First-principles data

Crystal  Symmetry  Case  Functional  Remark  Result  measured
Sr₂HfZrN₄  C2/m, monoclinic  (010) slab, 6.7 Å slab  DFT-PBEsol  -  EA 1.7 eV  -
CoNiSi₄  P4/mmm, tetragonal  (101) slab, 9.2 Å slab  DFT-PBE  -  workfunction 5.0 eV  -
W₄MoC₅  Cm, monoclinic  neutral C vacancy defect (site 4 of 5), pure-element reservoirs, 30-atom supercell  vdW-DF-C09  doubtful: it includes the strain energy of another functional's geometry  energy of formation 2.9 eV  -
rock-salt zirconium(III) nitride  Fm3̄m, cubic  C atom occupying a N lattice site, substituted fraction x = 1/16  AM05  -  density of electronic states g(E) within roughly 0.4 eV on either side of the Fermi level 0.320 states/eV per atom  -
SnPS₃  R3̄, rhombohedral  ultrathin sheet, 2-layer  SCAN  -  theoretical smallest valence-to-conduction band gap at the same k-point 2.035 eV  -
MgTaN2  P4/mmm  -  DFT-PBEsol  -  theoretical band-gap energy 0.0 eV  -
Ti₂N₂ClBr  R3m, rhombohedral  neutral Ti vacancy defect (site 2 of 2), pure-element reservoirs, 24-atom supercell  DFT (LDA)  -  energy of formation 10.8 eV  -
Cd2AsCl  P3m1  (11-20) surface, 6.6 Å film  MACE-MPA-0 (machine-learned potential)  -  surface energy per unit area 0.1 J/m2  -
CdZn₃SeSTe₂  Cm, monoclinic  -  PBE+D3  -  enthalpy of formation -0.5 eV/atom  -
MoN  P63/mmc  (11-20) surface, 4.2 Å film  DFT (LDA)  -  workfunction 4.3 eV  MoN (phase not stated): work function 5.33 eV (capacitor top electrode material)
VW₃  Fm3̄m, cubic  -  DFT-PBEsol  -  density of electronic states g(E) within roughly 0.4 eV on either side of the Fermi level 0.443 states/eV per atom; ħω_p (directional average) 7.094 eV; mean ρ_0 × λ over crystal directions 8.607 10⁻¹⁶ Ω m²; alloy formation energy referenced to the Im3̄m phases of vanadium and tungsten -88.07 meV atom⁻¹  -
LiIr  P6̄m2, hexagonal  (112̄0) slab, 5.3 Å slab  DFT (LDA)  -  surface energy per unit area 2.6 J/m2  -
NaGeSiN₃  Cm, monoclinic  -  PET-OMAD-S (machine-learned potential)  -  enthalpy of formation -0.7 eV/atom  -
TiPdGe  P6̄2m, hexagonal  (101̄0) slab, 3.8 Å slab  DFT-PBE  doubtful: it includes the strain energy of another functional's geometry  surface energy per unit area 1.6 J/m2  -
Ba₂ZrTiO₆  Cm, monoclinic  neutral interstitial Li atom, pure-element reservoirs, 30-atom supercell  DFT-PBEsol  -  energy of formation 1.0 eV  -
burnt lime (CaO)  I4/mmm, tetragonal  neutral O vacancy defect, 32-atom supercell at +3% equibiaxial strain parallel to (001), O-rich growth conditions  vdW-DF-C09  doubtful: it includes the strain energy of another functional's geometry  energy of formation 7.2 eV  -
TaW  -  (100) film, about 8 Å thick  AM05  -  density of electronic states g(E) within roughly 0.2 eV on either side of the Fermi level 1.037 states/eV per atom  -
SnPbSi₄C₅Ge  Cm, monoclinic  -  DFT (r2SCAN)  -  enthalpy of formation 0.5 eV/atom  -
silicon(IV) oxide (SiO₂)  Pna2₁, orthorhombic  (010) slab, 10.6 Å slab  HSE06@PBE  -  E_vac − E_VBM 9.4 eV  SiO2 (amorphous): ionisation energy 9.4 eV
Te5Se  C2  -  MACE-MPA-0+D3(BJ) (machine-learned potential)  doubtful  VRH shear modulus G 10.66 GPa; Young's modulus (Voigt–Reuss–Hill average) 29.73 GPa; alloy formation energy referenced to the P3121 phases of tellurium and selenium -0.839 meV atom⁻¹; ν (Hill average) 0.394; polycrystalline longitudinal sound velocity 3.004 km s⁻¹; aggregate shear-wave velocity V_S 1.255 km s⁻¹  -
Zr3MoN4  P-6m2  -  DFT-PBE  -  unit cell dimension a 3.108 Å; lattice constant c 11.05 Å; calculated density 7.646 g cm⁻³; ⟨d_NN⟩ 2.239 Å; smallest interatomic separation 2.203 Å  -
CaCd₂P₂  P3̄m1, trigonal  Si atom occupying a P lattice site, substituted fraction x = 1/12  DFT (LDA)  -  theoretical widest gap in the density of states around E_F 0.505 eV; theoretical HOMO-LUMO gap 0.000 eV  undoped CaCd2P2 (P-3m1): band gap 1.58 eV (powder, photoluminescence)
CuHFCl  R3m, rhombohedral  ultrathin sheet, 3-layer  hybrid DFT (HSE06)  doubtful: the step to a band edge, which was taken from another method's bands, may not hold here  workfunction 10.3 eV  -
Ge₅Si  Imm2, orthorhombic  (010) slab, 6.1 Å slab, dangling bonds saturated with H  DFT-PBE  -  E_vac − E_VBM 4.8 eV  -
niobium(II) oxide (NbO)  Pm3̄m, cubic  (110) slab, 13.8 Å slab  DFT-PBEsol  -  workfunction 3.4 eV  -
TiCoGe  P-62m  -  DFT-PBE  -  volume 14 Å^3/atom  -
Co₃Pt₂Ni₃  P4̄m2, tetragonal  Cu atom occupying a Ni lattice site (next to 4 Co, 4 Ni and 4 Pt), 16.7% Cu-doped, under +0.8% (001) epitaxial strain  DFT-PBEsol  -  density of electronic states g(E) within roughly 0.4 eV on either side of the Fermi level 1.193 states/eV per atom; spin polarization ratio near the Fermi energy -50.31 %; total spin moment m_s of the cell 14.56 μ_B; largest local magnetic moment (spin contribution) 1.757 μ_B  -
Pb₅SeTe₄  R3̄m, rhombohedral  -  DFT-PBE  doubtful  direction-averaged hole mass m_h (harmonic mean) 0.105 mₑ  -
copper gallium ditelluride (CuGaTe₂)  R3̄m, rhombohedral  (112̄0) slab, 6.1 Å slab  DFT (r2SCAN)  -  density of electronic states g(E) within roughly 0.2 eV on either side of the Fermi level 0.671 states/eV per atom  -
hafnium(IV) oxide (HfO₂)  -  slab cut parallel to the (100) plane, thickness ~10 Å, S replacing the outermost O atoms  HSE06@PBE  -  theoretical smallest valence-to-conduction band gap at the same k-point 2.627 eV  -
orthorhombic stannous selenide  Pnma, orthorhombic  ultrathin sheet, 1-layer  DFT (r2SCAN)  -  EA 3.3 eV  SnSe (orthorhombic (GeS-type, Pnma)): electron affinity 4.03 eV ((100) face, photoemission plus optical absorption)
In₆P₅Sb  Pm, monoclinic  Zn atom occupying an In lattice site (site 6 of 6), substituted fraction x = 1/12  PBEsol+D3  doubtful: it includes the strain energy of another functional's geometry  substitutional energy 0.2 eV  -